TaMoCo5Pt (C2)
functional: EAM (force field)
bulk modulus B0: 175 GPa

TiPt3 (No. 59)
functional: GGA-PBEsol
density of states within about 0.2 eV of the Fermi energy: 0.430 states/eV per atom

KBrCl6 (C2/m)
functional: HSE06
remark: doubtful
conduction-band effective mass: 0.59 m_e

BaSiCl6 (Fm-3m)
functional: HSE06
calculated E_gap: 4.39 eV

Ge3Sn2SeTe4 (No. 44), (001) in-plane biaxial strain of +1%
functional: HSE06
lattice parameter along the a axis: 4.256 Å
cell parameter along the b axis: 6.166 Å
cell parameter along the c axis: 22.15 Å
theoretical density: 5.970 g/cm^3
⟨dNN⟩: 2.839 Å
shortest Te nearest-neighbour distance: 2.792 Å

germania (No. 12)
functional: HSE06
V/N: 21.9 A^3/atom
experimental value: GeO2 (P42/mnm): volume = 9.20 Å³/atom (diffraction)

BaSrLaRuO6 (No. 216)
functional: r²SCAN+rVV10
remark: not the ground state
conduction-band effective mass: 0.78 m_e

Hg2Tl4SeO (No. 10)
functional: PBEsol+D3
remark: doubtful: it includes the strain energy of another functional's geometry
formation energy per atom: -0.25 eV per atom